DFT results

We ran GGA-PBE on tantalum phosphide [I41md, No. 109] and found that its a is 3.337 Å, its cell length c is 11.41 Å, its density ρ is 11.08 g/cm³ and its average nearest-neighbour interatomic distance is 2.533 Å. In experiments on TaP (I41md), a = 3.319, c = 11.341 Å (NbAs type) and the density is 11.15 g/cm³ (tetragonal, theoretical density). When ZnFeO2 [P-6m2, No. 187] is calculated with GGA-PBEsol (remark: not the ground state), the volume is 11 Å^3/atom. We ran GGA-PBE on SnSi4C [Cm] (-0.75% biaxial strain in the (010) plane) and found that its a is 10.24 Å, its length of lattice vector b is 3.733 Å, its cell length c is 12.43 Å, its density ρ is 3.399 g/cm³, its average nearest-neighbour interatomic distance is 2.136 Å and its min. Si–1NN distance is 1.871 Å. We ran GGA-PBEsol on B2 HfCo [Pm-3m] (remark: not the ground state) and found that its average electron speed at the Fermi level is 3.657 10⁵ m/s and its DOS spin polarization near EF is -10.58 %. We ran GGA-PBEsol on yttrium orthoaluminate [R-3c, No. 167] (+1% strain applied along the [0001] axis) and found that its calculated direct gap Eg,dir is 5.112 eV. We ran non-SCC DFTB (tight binding) on α-quartz silicon dioxide [P3221, No. 154] (10 GPa) and found that its volume is 10 Å^3/atom. Experimentally, SiO2 (P3121) at ambient pressure has a volume of 12.58 Å³/atom (diffraction). When Na2Cu2MoO6 [C2] is calculated with PET-OMat-S (machine-learned potential), the volume is 13 Å^3/atom. When SrAl2ZrO6 [R32] (at 12 GPa) is calculated with WC, the CBM effective mass is 1.39 m_0. When AgCuS2 [P21/c] is calculated with GGA-PBE, the volume is 20 Å^3/atom. We ran GGA-PBE on NbZr2HfO8 [I-4, No. 82] (uniaxially strained by -3% along [001], zero transverse strain) (remark: doubtful) and found that its electronic DOS in a window of about ±0.4 eV centered on the Fermi energy is 0.327 states/eV per atom. We ran DFT-LDA on Ni2Co2SiGe [P3m1, No. 156] and found that its magnetic moment is 0.0 μB/atom. When Al2Ga5PAs6 [R3m, No. 160] is calculated with SCAN, the harmonic mean of the directional hole effective masses is 0.150 m_0. We ran GGA-PBE on Ga4PN3 [P-43m, No. 215] and found that its volume is 14 Å^3/atom. We ran GGA-PBEsol on HfAl2SrO6 [P4/mmm, No. 123] and found that its ΔEf is -3.0 eV per atom. We ran MACE-MPA-0 (machine-learned potential) on YScO3 [P3m1, No. 156] and found that its ΔEf is -3.6 eV per atom. We ran PET-OMat-S (machine-learned potential) on GeSi2O6 [C2] (+1.5% shear strain between [010] and [100]) (remark: without LO-TO splitting) and found that its maximum zone-center phonon frequency (no LO-TO splitting) is 1094 cm-1.